DFT results

GGA-PBEsol gives tetragonal FeCoB2 [I-4m2, #119] a lattice constant a of 2.909 Å, a lattice constant c of 14.57 Å, a density of 7.346 g/cm³ and a mean distance to the nearest neighbour of 1.942 Å.
Experiment gives BaNbO3 (Pm-3m) a = 4.085 Å (perovskite, first of two samples, powder diffraction). GGA-PBE gives cubic BaNbO3 a lattice constant a of 4.121 Å, a density of 6.602 g/cm³, a mean distance to the nearest neighbour of 2.231 Å, a shortest distance from O to its first shell of neighbours of 2.060 Å and a longest distance from O to its first shell of neighbours of 2.060 Å.
Experiment gives W0.50Ta0.50Se2 (alloy, CdCl2 type, R-3m) a density of 8.999 g/cm³ (powder, X-ray density). r²SCAN+D3(BJ) predicts that trigonal TaWSe4 [P-3m1, #164] has a lattice constant a of 3.376 Å, a lattice constant c of 25.97 Å, a density of 8.819 g/cm³, a mean distance to the nearest neighbour of 2.561 Å, a shortest distance from W to its first shell of neighbours of 2.546 Å and a longest distance from W to its first shell of neighbours of 2.546 Å.
GGA-PBE gives monoclinic Cd3In2GeO8 [Cm, #8] ((001) plane strained biaxially by +2.25%) a lattice constant a of 18.74 Å, a lattice constant b of 3.477 Å, a lattice constant c of 6.137 Å, a density of 6.429 g/cm³, a mean distance to the nearest neighbour of 2.069 Å and a shortest distance from O to its first shell of neighbours of 1.771 Å.
As measured, MgCuVO4 (Cmcm) has a = 5.693, b = 8.706, c = 6.279 Å (single crystal, single-crystal X-ray diffraction, on the paper's own axes). PBE+U predicts that orthorhombic MgCuVO4 [Cmcm, #63] has a lattice constant a of 5.795 Å, a lattice constant b of 8.768 Å and a lattice constant c of 6.304 Å.
In experiments on Zn2In2O5 (P63/mmc), a = 3.376, c = 23.15 Å ((1,2)-type). GGA-PBEsol predicts that Zn2In2O5 [P63/mmc] has a lattice constant a of 3.424 Å, a lattice constant c of 22.75 Å, a density of 6.332 g/cm³ and a mean distance to the nearest neighbour of 2.011 Å.
GGA-PBE gives rhombohedral Ca4Ag2PbBi [R-3m, #166] a lattice constant a of 5.402 Å, a lattice constant c of 26.52 Å, a density of 5.888 g/cm³ and a mean distance to the nearest neighbour of 3.245 Å.
In experiments on HfSiO4 (tetragonal, I41/amd) at ambient pressure, the density is 7 g/cm³ (298 K). GGA-PBE predicts that trigonal HfSiO4 [P-3m1, #164] (under 0.5 GPa) has a lattice constant a of 5.539 Å, a lattice constant c of 10.18 Å, a density of 3.322 g/cm³, a mean distance to the nearest neighbour of 1.746 Å, a shortest distance from Si to its first shell of neighbours of 1.624 Å and a longest distance from Si to its first shell of neighbours of 1.670 Å.
GGA-PBEsol gives trigonal MgZn5S6 [P3m1, #156] a lattice constant a of 3.811 Å, a lattice constant c of 18.80 Å, a density of 3.817 g/cm³ and a mean distance to the nearest neighbour of 2.327 Å.
PBE+D3(BJ) gives hexagonal WAsI [P-6m2, #187] (under 2 GPa) a lattice constant a of 3.327 Å, a lattice constant c of 12.63 Å, a density of 10.58 g/cm³, a mean distance to the nearest neighbour of 2.665 Å, a shortest distance from W to its first shell of neighbours of 2.544 Å and a longest distance from W to its first shell of neighbours of 2.785 Å.
GGA-PBE gives orthorhombic TiNb5N6 [Cmmm, #65] a lattice constant a of 4.369 Å, a lattice constant b of 13.17 Å, a lattice constant c of 4.403 Å, a density of 7.821 g/cm³ and a mean distance to the nearest neighbour of 2.168 Å.
GGA-PBEsol gives ZrTi3Si4 [Pm] a lattice constant a of 5.056 Å, a lattice constant b of 3.662 Å, a lattice constant c of 6.594 Å, a density of 4.722 g/cm³, a mean distance to the nearest neighbour of 2.498 Å and a β of the conventional cell of 90.67 °.
LDA gives an atomically thin sheet of La2TeI2 a lattice constant a of 4.411 Å, a mean distance to the nearest neighbour of 3.157 Å and a height between the outermost atoms of 7.546 Å.
r²SCAN predicts that rhombohedral K4CdAsP [R3m, #160] has a lattice constant a of 5.736 Å, a lattice constant c of 27.46 Å, a density of 2.386 g/cm³ and a mean distance to the nearest neighbour of 2.947 Å.
r²SCAN predicts that orthorhombic CSi7 [Amm2, #38] ((100) plane strained biaxially by +2.4%) has a lattice constant a of 3.606 Å, a lattice constant b of 7.533 Å, a lattice constant c of 10.64 Å, a density of 2.397 g/cm³, a mean distance to the nearest neighbour of 2.172 Å and a shortest distance from C to its first shell of neighbours of 2.039 Å.
GGA-PBE gives orthorhombic Cu2NiO4 [Imma, #74] ((001) plane strained biaxially by -0.5%) a lattice constant a of 5.633 Å, a lattice constant b of 5.697 Å, a lattice constant c of 8.847 Å, a density of 5.845 g/cm³, a mean distance to the nearest neighbour of 1.928 Å and a shortest distance from O to its first shell of neighbours of 1.914 Å.
Experiment gives unstrained Se (P3121) a density of 4.82 g/cm³ (298 K). Experiment gives unstrained Se (gray (hexagonal), P3121) a = 4.36, c = 4.95 Å. PBE+D3(BJ) gives t-Se (under uniaxial strain of -1.5% in the [1-100] direction) a lattice constant a of 4.018 Å, a lattice constant c of 5.151 Å, a density of 5.410 g/cm³, a mean distance to the nearest neighbour of 2.446 Å, a shortest distance from Se to its first shell of neighbours of 2.446 Å and a longest distance from Se to its first shell of neighbours of 2.450 Å.
GGA-PBEsol gives tetragonal Ba2LiScO4 [P4/mmm, #123] ((001) plane strained biaxially by -1%) a lattice constant a of 4.068 Å, a lattice constant c of 8.040 Å, a density of 4.875 g/cm³, a mean distance to the nearest neighbour of 2.112 Å, a shortest distance from O to its first shell of neighbours of 1.771 Å and a longest distance from O to its first shell of neighbours of 2.034 Å.
GGA-PBE gives rhombohedral MgNiFe4O8 [R3m, #160] (under 3 GPa) a lattice constant a of 5.939 Å, a lattice constant c of 14.45 Å, a density of 4.902 g/cm³, a mean distance to the nearest neighbour of 1.941 Å, a shortest distance from Ni to its first shell of neighbours of 2.031 Å and a longest distance from Ni to its first shell of neighbours of 2.079 Å.
PBE+U gives orthorhombic BaCr3O7 [Pmmn, #59] a lattice constant a of 5.395 Å, a lattice constant b of 10.69 Å and a lattice constant c of 5.792 Å.
GGA-PBE predicts that SrFeNO2 [P4/mmm] (-1% biaxial strain in the (001) plane) has a lattice constant a of 3.957 Å, a lattice constant c of 3.612 Å, a density of 5.565 g/cm³, a mean distance to the nearest neighbour of 2.049 Å, a shortest distance from N to its first shell of neighbours of 1.806 Å and a longest distance from N to its first shell of neighbours of 1.806 Å.
GGA-PBE gives orthorhombic Ag5InSn2 [Pmm2, #25] ((010) plane strained biaxially by +0.8%) a lattice constant a of 4.912 Å, a lattice constant b of 6.317 Å, a lattice constant c of 5.357 Å, a density of 8.907 g/cm³, a mean distance to the nearest neighbour of 3.006 Å and a shortest distance from In to its first shell of neighbours of 3.001 Å.
In experiments on LaZn (Pm-3m), a = 3.75 Å (B2 (CsCl type)). GGA-PBE predicts that CsCl-type LaZn has a lattice constant a of 3.762 Å, a density of 6.373 g/cm³, a mean distance to the nearest neighbour of 3.258 Å, a shortest distance from Zn to its first shell of neighbours of 3.258 Å and a longest distance from Zn to its first shell of neighbours of 3.258 Å.
Experiment gives unstrained CuZr (amorphous, metallic glass) a density of 7.33 g/cm³. GGA-PBE predicts that monoclinic CuZr [Cm, #8] ((100) plane strained biaxially by -2%) has a lattice constant a of 6.674 Å, a lattice constant b of 8.117 Å, a lattice constant c of 5.303 Å, a density of 7.358 g/cm³, a mean distance to the nearest neighbour of 2.626 Å and a shortest distance from Zr to its first shell of neighbours of 2.682 Å.
GGA-PBE gives tetragonal In2PAs [I-42d, #122] (under uniaxial strain of +0.5% in the [001] direction) a lattice constant a of 6.061 Å, a lattice constant c of 12.19 Å, a density of 4.977 g/cm³, a mean distance to the nearest neighbour of 2.610 Å, a shortest distance from As to its first shell of neighbours of 2.671 Å and a longest distance from As to its first shell of neighbours of 2.671 Å.
PBE+D3(BJ) predicts that rhombohedral YScCl6 [R3, #146] has a lattice constant a of 6.574 Å, a lattice constant c of 17.61 Å, a density of 2.619 g/cm³ and a mean distance to the nearest neighbour of 2.511 Å.
GGA-PBEsol predicts that monoclinic HfZr2N3 [C2/m, #12] (Immm site ordering) has a lattice constant a of 5.547 Å, a lattice constant b of 9.637 Å, a lattice constant c of 3.202 Å, a density of 9.573 g/cm³ and a mean distance to the nearest neighbour of 2.248 Å.
GGA-PBE predicts that monoclinic Zr2TiMoSi8 [P2, #3] (under uniaxial strain of +1% in the [100] direction) has a lattice constant a of 6.143 Å, a lattice constant b of 4.911 Å, a lattice constant c of 6.079 Å, a density of 4.992 g/cm³, a mean distance to the nearest neighbour of 2.570 Å and a shortest distance from Si to its first shell of neighbours of 2.523 Å.
PBE+U gives Gd3TaO7 [C2221] a lattice constant a of 7.696 Å, a lattice constant b of 10.71 Å and a lattice constant c of 7.571 Å.
GGA-PBEsol predicts that a sheet of WSSe has a lattice constant a of 3.209 Å, a lattice constant b of 5.550 Å, a mean distance to the nearest neighbour of 2.438 Å, a height between the outermost atoms of 3.386 Å, a shortest distance from W to its first shell of neighbours of 2.394 Å and a longest distance from W to its first shell of neighbours of 2.527 Å.
r²SCAN gives monoclinic Ge8Se3Te5 [Cm, #8] ((001) plane strained biaxially by +3%) a lattice constant a of 7.916 Å, a lattice constant b of 4.223 Å, a lattice constant c of 26.17 Å, a density of 5.535 g/cm³, a mean distance to the nearest neighbour of 2.697 Å and a shortest distance from Se to its first shell of neighbours of 2.566 Å.
As measured, unstrained LaPdGa6 (P4/mmm) has a = 4.376, c = 7.923 Å (single crystal, single-crystal X-ray diffraction). GGA-PBE gives LaPdGa6 [P4/mmm] (-3.6% biaxial strain in the (110) plane) a lattice constant a of 4.459 Å, a lattice constant c of 7.709 Å, a density of 7.214 g/cm³, a mean distance to the nearest neighbour of 2.630 Å, a shortest distance from Pd to its first shell of neighbours of 2.592 Å and a longest distance from Pd to its first shell of neighbours of 2.592 Å.